Calculated properties

Compound	Symmetry	Functional	Remark	Formation energy [eV/atom]	expt.
TiN (titanium nitride)	-	rSCAN	-	-2.0	formation enthalpy -80.5 kcal/mol (face-centred cubic)
Zr₂TiN	No. 194	PBEsol	-	-0.9	-
MgSiO₃ (magnesium metasilicate)	No. 12	RPBE	doubtful: it includes the strain energy of another functional's geometry	-2.5	MgSiO3 (Pbca): formation enthalpy -1546 kJ/mol (298.15 K, critical evaluation of calorimetric and phase-equilibrium data)
LiMg₆InO₈	No. 123	PBEsol	doubtful: it includes the strain energy of another functional's geometry	-2.5	-